Computed values

LAK gives Ag2CuSn (P2_1/m) (+1.5% biaxial strain in the (100) plane) an electronic DOS g(EF) of 0.242 states/eV per atom. GGA-PBE gives CoTe (P6_3/mmc) (-1.5% biaxial strain in the (0001) plane) an electronic DOS g(EF) of 0.815 states/eV per atom, an E_strained − E_unstrained of 5.258 meV per atom and an average of the two in-plane principal stresses (tension taken as positive) of -3.296 GPa. GGA-PBE gives VWC2 (P-6m2) (+4.5% shear strain between [1-100] and [0001]) an electronic DOS g(EF) of 0.534 states/eV per atom and a mean Fermi velocity ⟨vF⟩ of 4.689 10⁵ m/s. PBEsol+SOC gives HfNbNi2 (P4/mmm) an electronic DOS g(EF) of 1.136 states/eV per atom and a mean Fermi velocity ⟨vF⟩ of 3.094 10⁵ m/s. r2SCAN meta-GGA predicts that CrMn3Te4 (C2/m) has an electronic DOS g(EF) of 0.326 states/eV per atom, a spin polarisation in the vicinity of the Fermi level of -99.86 % and a maximum local spin moment of 4.295 Bohr magnetons. DFT-LDA gives Pt (+1.2% biaxial strain in the (111) plane) an electronic DOS g(EF) of 1.821 states/eV per atom, a mean Fermi velocity ⟨vF⟩ of 4.338 10⁵ m/s, an E_strained − E_unstrained of 4.485 meV per atom and an average of the two in-plane principal stresses (tension taken as positive) of 4.042 GPa. r2SCAN meta-GGA gives LaPtInSi2 (Pmm2) (+2% uniaxial strain along [100]) an electronic DOS g(EF) of 0.352 states/eV per atom. DFT-LDA gives L12 TaCo3 (Pm-3m) (at 5 GPa) an electronic DOS g(EF) of 0.868 states/eV per atom and a mean Fermi velocity ⟨vF⟩ of 2.781 10⁵ m/s. PBE+rVV10L gives PtCu5 (C2/m) an electronic DOS g(EF) of 0.357 states/eV per atom. r2SCAN meta-GGA predicts that K2WCl6 (Fm-3m) (at 1 GPa) has an electronic DOS g(EF) of 1.277 states/eV per atom. PBE+SOC gives ZnSiPSb (R3m) (on the lattice of ZnSiPBi) an electronic DOS g(EF) of 0.549 states/eV per atom and a mean Fermi velocity ⟨vF⟩ of 4.303 10⁵ m/s. GGA-PBE predicts that TiNbGeSi3 (C2) (+1% uniaxial strain along [100]) has an electronic DOS g(EF) of 0.250 states/eV per atom. PBE+rVV10L gives MoN (P6_3/mmc) (-2% biaxial strain in the (0001) plane) an electronic DOS g(EF) of 0.362 states/eV per atom, an E_strained − E_unstrained of 19.42 meV per atom and an average of the two in-plane principal stresses (tension taken as positive) of -15.82 GPa. DFT-LDA gives rutile NbO2 (P4_2/mnm) an electronic DOS g(EF) of 0.529 states/eV per atom. r2SCAN meta-GGA predicts that γ′-Fe4C (Pm-3m) has an electronic DOS g(EF) of 0.697 states/eV per atom, a spin polarisation in the vicinity of the Fermi level of -65.01 % and a maximum local spin moment of 3.200 Bohr magnetons. DFT-LDA gives NiSi (P6_3/mmc) an electronic DOS g(EF) of 0.485 states/eV per atom and a mean Fermi velocity ⟨vF⟩ of 6.899 10⁵ m/s. GGA-PBE predicts that TaMo (Cmmm) has an electronic DOS g(EF) of 0.717 states/eV per atom, a mean Fermi velocity ⟨vF⟩ of 6.515 10⁵ m/s, an arithmetic mean of the Voigt and Reuss shear moduli of 79.83 GPa, an E_Hill of 214.3 GPa, a Hill-averaged Poisson ratio of 0.342 and a polycrystalline longitudinal sound velocity of 4.944 km/s. GGA-PBE gives bcc Ge (at 0.5 GPa) an electronic DOS g(EF) of 0.516 states/eV per atom, a mean Fermi velocity ⟨vF⟩ of 15.59 10⁵ m/s, a stiffness matrix element C11 of 46.57 GPa, a stiffness matrix element C12 of 76.41 GPa and a stiffness matrix element C44 of 16.63 GPa. r2SCAN meta-GGA gives Mn6AuGaC2 (P4/mmm) (+1% biaxial strain in the (100) plane, other dimensions held) an electronic DOS g(EF) of 0.480 states/eV per atom, a spin polarisation in the vicinity of the Fermi level of -4.94 % and a maximum local spin moment of 3.077 Bohr magnetons. RPBE predicts that TiWAl (P-6m2) (at 2.5 GPa) has an electronic DOS g(EF) of 0.459 states/eV per atom and a mean Fermi velocity ⟨vF⟩ of 4.908 10⁵ m/s. GGA-PBE gives MnTe (Fm-3m) an electronic DOS g(EF) of 0.652 states/eV per atom, a mean Fermi velocity ⟨vF⟩ of 5.148 10⁵ m/s, a spin polarisation in the vicinity of the Fermi level of -22.88 %, an arithmetic mean of the Voigt and Reuss shear moduli of 28.46 GPa, an E_Hill of 69.49 GPa and a stiffness matrix element C11 of 96.21 GPa. In the lab, MnTe (F-43m) shows a Young's modulus of 34 GPa (film, nanoindentation on the). r2SCAN meta-GGA gives Mn3Pd3AsP2 (P-62m) an electronic DOS g(EF) of 0.298 states/eV per atom, a spin polarisation in the vicinity of the Fermi level of 52.04 % and a maximum local spin moment of 4.017 Bohr magnetons. DFT-LDA predicts that IrSe2 (P-3m1) (+2.4% biaxial strain in the (0001) plane, other dimensions held) has an electronic DOS g(EF) of 0.634 states/eV per atom, a mean Fermi velocity ⟨vF⟩ of 4.022 10⁵ m/s, an E_strained − E_unstrained of 15.89 meV per atom and an average of the two in-plane principal stresses (tension taken as positive) of 5.497 GPa. AM05 gives MnCoNi6 (P4/mmm) (-0.8% biaxial strain in the (001) plane) an electronic DOS g(EF) of 1.191 states/eV per atom, a spin polarisation in the vicinity of the Fermi level of -62.72 % and a maximum local spin moment of 3.041 Bohr magnetons. r2SCAN meta-GGA gives NaScBi2As2 (Pm) (on the lattice of NaScBi2Sb2) (remark: doubtful) an electronic DOS g(EF) of 0.478 states/eV per atom. GGA-PBE predicts that BaSnO2S (P4/mmm) has an electronic DOS g(EF) of 0.142 states/eV per atom, an arithmetic mean of the Voigt and Reuss shear moduli of 56.65 GPa, an E_Hill of 139.7 GPa, a stiffness matrix element C11 of 183.7 GPa, a stiffness matrix element C12 of 84.73 GPa and a stiffness matrix element C13 of 28.83 GPa. DFT-LDA predicts that L12 Pt3In (Pm-3m) (+1.6% biaxial strain in the (111) plane) has an electronic DOS g(EF) of 0.782 states/eV per atom, a mean Fermi velocity ⟨vF⟩ of 3.924 10⁵ m/s, an E_strained − E_unstrained of 8.810 meV per atom and an average of the two in-plane principal stresses (tension taken as positive) of 5.400 GPa. GGA-PBEsol gives cubic BiO2 an electronic DOS g(EF) of 0.689 states/eV per atom, a mean Fermi velocity ⟨vF⟩ of 2.856 10⁵ m/s, an arithmetic mean of the Voigt and Reuss shear moduli of 50.43 GPa, an E_Hill of 136.4 GPa, a stiffness matrix element C11 of 265.1 GPa and a stiffness matrix element C12 of 98.48 GPa. GGA-PBEsol gives InGaNAs (P3m1) (+1.2% uniaxial strain along [1-100]) an electronic DOS g(EF) of 0.349 states/eV per atom, an E_strained − E_unstrained of 0.572 meV per atom and a σ (uniaxial, tension positive) of 0.692 GPa. r²SCAN+D3(BJ)-ATM predicts that TiN (+2% uniaxial strain along [001]) has an electronic DOS g(EF) of 0.414 states/eV per atom, a mean Fermi velocity ⟨vF⟩ of 7.280 10⁵ m/s, an E_strained − E_unstrained of 6.852 meV per atom and a σ (uniaxial, tension positive) of 10.84 GPa. DFT-LDA predicts that PbRu2HfO6 (P4/mmm) has an electronic DOS g(EF) of 0.562 states/eV per atom. TPSS predicts that 1T-TiSSe has an electronic DOS g(EF) of 0.185 states/eV per atom and a mean Fermi velocity ⟨vF⟩ of 2.866 10⁵ m/s.